Calculated properties

1. 1T-HfS2 (P-3m1), +3% shear strain between [1-100] and [11-20]: rVV10 (remark: doubtful) lattice thermal conductivity κ_L along c at room temperature 3.069 W/(m·K)
2. BaMg2P2 (P-3m1): r²SCAN (remark: doubtful: two programs disagree under PBEsol) lattice thermal conductivity κ_L along c at room temperature 5.628 W/(m·K)
3. CaAl2TiO6 (R-3): r²SCAN (remark: doubtful) lattice thermal conductivity κ_L along c at room temperature 4.677 W/(m·K)
4. MgGa2SiSb4 (I-42m): r²SCAN (remark: doubtful: two programs disagree under PBEsol) lattice thermal conductivity κ_L along c at room temperature 19.58 W/(m·K)
5. Cd7S5Se2 (R3m): r²SCAN (remark: doubtful) lattice thermal conductivity κ_L along c at room temperature 6.144 W/(m·K)
6. 3R-MoSe2: r2SCAN+rVV10 (remark: doubtful) lattice thermal conductivity κ_L along c at room temperature 2.664 W/(m·K) [experiment: MoSe2 (P63/mmc): thermal conductivity 2.5 W/(m K) (along c, 295 K, time-domain thermoreflectance)]
7. In3AlP2As2 (R3m): GGA-PBEsol (remark: doubtful) lattice thermal conductivity κ_L along c at room temperature 12.57 W/(m·K)
8. gamma′-GaSe (R-3m): rVV10 (remark: doubtful) lattice thermal conductivity κ_L along c at room temperature 1.992 W/(m·K) [experiment: GaSe (P-6m2): thermal conductivity 2 W/(m K) (single crystal, along c, 300 K, read from curves of Guseinov & Rasulov 1966)]
9. Mg2CdO3 (P-3m1): r²SCAN (remark: doubtful) lattice thermal conductivity κ_L along c at room temperature 8.332 W/(m·K)
10. rhombohedral BaO3Ti (R3m), -2.4% uniaxial deformation along [1-100]: GGA-PBEsol (remark: doubtful: two programs disagree under PBEsol) lattice thermal conductivity κ_L along c at room temperature 6.083 W/(m·K) [experiment: unstrained BaO3Ti (P4mm): thermal conductivity 2.6 W/(m K) (single crystal, along c, 295 K, frequency-domain thermoreflectance)]
11. GaAl2AsSb2 (P3m1): r²SCAN (remark: doubtful) lattice thermal conductivity κ_L along c at room temperature 14.21 W/(m·K)
12. AlBN2 (R3m): GGA-PBEsol (remark: doubtful) lattice thermal conductivity κ_L along c at room temperature 39.91 W/(m·K)
13. YZnAsO (P4/nmm): r²SCAN (remark: doubtful: two programs disagree under PBEsol) lattice thermal conductivity κ_L along c at room temperature 3.030 W/(m·K)
14. ordered In0.6Ga0.4As0.4P0.6 (R3m): r²SCAN (remark: doubtful) lattice thermal conductivity κ_L along c at room temperature 13.91 W/(m·K)
15. GeSi5 (I-4m2): GGA-PBEsol (remark: doubtful) lattice thermal conductivity κ_L along c at room temperature 45.51 W/(m·K)
16. Se2W (P63mc): r2SCAN+D3(BJ) (remark: doubtful: the k-mesh, or the interpolation on it, may be too coarse) lattice thermal conductivity κ_L along c at room temperature 1.359 W/(m·K) [experiment: Se2W (phase not stated): thermal conductivity 0.05 W/(m K) (along c, record low value, not typical of bulk crystal)]